When InAlN2 (P3m1) is calculated with PET-OMat-S+D3(BJ) (machine-learned potential), the volume is 13.0 Å³ per atom.
When Ba2Ru2N3F3 (Fmm2) (+1.6% [100] uniaxial strain, lateral dimensions fixed) is calculated with DFT-PBE, the DOS near E_F (about ±0.2 eV) is 0.186 states/eV per atom, the strain energy E_s is 0.797 meV atom⁻¹ and the uniaxial tensile stress (negative in compression) is 1.056 GPa.
When Mg2CdZnS4 (P4mm) is calculated with PBE+D2, the heat of formation is -0.97 eV per atom.
We ran DFT-r2SCAN on cubic double perovskite Sr2AlSbO6 and found that its volume is 11.8 Å³ per atom.
We ran DFT-PBEsol on MoVS4 (P-6m2) ((0001)-plane biaxial strain: +0.5%) and found that its net magnetization is 0.10 μB/atom.
When D022 TiAl3 (I4/mmm) is calculated with DFT (LDA), the frequency of the lowest Γ-point optical mode (negative values denote imaginary frequencies) is 204.3 cm^-1.
We ran DFT-PBE on an ultrathin sheet of Ge3Si3P4As2 (+2% equibiaxial in-plane strain) and found that its ionization potential (IP) is 5.48 eV.
We ran DFT-r2SCAN on zinc-blende ZnSe (F-43m) (-3% biaxial strain in the (001) plane) and found that its strain energy E_s is 12.03 meV atom⁻¹ and its mean in-plane normal stress in the tension-positive convention is -2.748 GPa.
When MnFe2Pt2Ni7 (Pmmm) (-1% [001] uniaxial strain) is calculated with DFT-PBE, the net magnetization is 1.20 μB/atom.
We ran mBJ on Pb8S3Se5 (Pm) ((001)-plane biaxial strain: -1.6%) (remark: doubtful) and found that its average electron effective mass is 0.22 m₀.
We ran PET-OMAD-S (machine-learned potential) on Zn2SnGeO6 (R3) ((0001)-plane biaxial strain: -2%) and found that its volume is 10.4 Å³ per atom.
We ran MEAM (force field) on FeCoMnNi (Pmmm) (+2% [100] uniaxial strain) and found that its volume is 11.6 Å³ per atom.
When perovskite KMgF3 is calculated with SevenNet-l3i5 (machine-learned potential), the G_H is 42.95 GPa, the E_VRH is 106.0 GPa, the C11 is 123.5 GPa, the C12 is 37.67 GPa, the C44 is 42.99 GPa and the ν_H is 0.234. Experiment gives it a shear modulus of 47 GPa (cubic perovskite), a C11 of 138.5 GPa (298 K, ultrasonic pulse superposition), a C12 of 44.1 GPa (298 K, ultrasonic pulse superposition), a C44 of 50 GPa (298 K, ultrasonic pulse superposition) and a Poisson's ratio of 0.234 (cubic perovskite, 298 K, Hill average of single-crystal elastic constants, ultrasonic pulse).
We ran MACE-MPA-0 (machine-learned potential) on Ge5Si3 (Pmm2) (-0.75% uniaxial strain along [100]) and found that its volume is 22.0 Å³ per atom.
When Pb2TeS (P-4m2) is calculated with PBE0, the theoretical band-gap energy is 1.28 eV.
When MnBi (P6_3/mmc) ((11-20)-plane biaxial strain: -0.75%) is calculated with DFT-PBE, the net magnetization is 1.80 μB/atom. In the lab, MnBi (P63/mmc) shows a net moment of 2.05 μB/atom (at 5 K, by magnetometry, on a single crystal).